First-principles data

PdZnIn (Cmcm) by r²SCAN+rVV10 => V/N 17.0 Å3/atom
HgCu₂GeSe₃S (Cm, monoclinic) by r²SCAN+rVV10 => V/N 22.0 Å3/atom
low-temperature monoclinic BaBiO3 (P21/c) by r2SCAN meta-GGA => V/N 16.6 Å3/atom; vs observed: volume 16.36 Å³/atom (diffraction)
defect chalcopyrite CdIn2Te4 (I-4) by r²SCAN+rVV10 => V/N 35.4 Å3/atom; vs observed: volume 34.10 Å³/atom (diffraction)
alpha-magnesium chloride by r²SCAN+rVV10 => V/N 22.1 Å3/atom; vs observed: volume 21.88 Å³/atom (diffraction)
AlSc₃C₂ (P6₃/mmc, hexagonal), spin-unpolarized by r2SCAN meta-GGA => V/N 16.5 Å3/atom
Pd₄BaB (Pnma, orthorhombic) by MS2 => V/N 17.0 Å3/atom
SnCaSe₂ (R-3m, rhombohedral) by r2SCAN meta-GGA => V/N 27.1 Å3/atom
Co₂Y₂Si₂C (C2/m, monoclinic) by r2SCAN meta-GGA => V/N 15.3 Å3/atom
manganese (Mn) (Im-3m, cubic), spin-unpolarized by r2SCAN meta-GGA => V/N 10.5 Å3/atom; vs observed: Mn (I-43m): volume 12.20 Å³/atom (diffraction)
In₃NbTi₄ (I4/mmm, tetragonal) by r2SCAN meta-GGA => V/N 18.4 Å3/atom
Cd₂Au (Fm-3m, cubic) by r2SCAN meta-GGA => V/N 22.9 Å3/atom
Sr2CuSn6 (Amm2) by r²SCAN+rVV10 => V/N 27.9 Å3/atom
Ni₅O₁₂As₂ (C2/m, monoclinic) by r2SCAN meta-GGA => V/N 10.5 Å3/atom
Ti₁₂Sn₃O₃₂C (P1, triclinic), spin-unpolarized by r²SCANh => V/N 10.5 Å3/atom
Cd₃AuCa₄ (Pmm2, orthorhombic) by r2SCAN meta-GGA => V/N 28.5 Å3/atom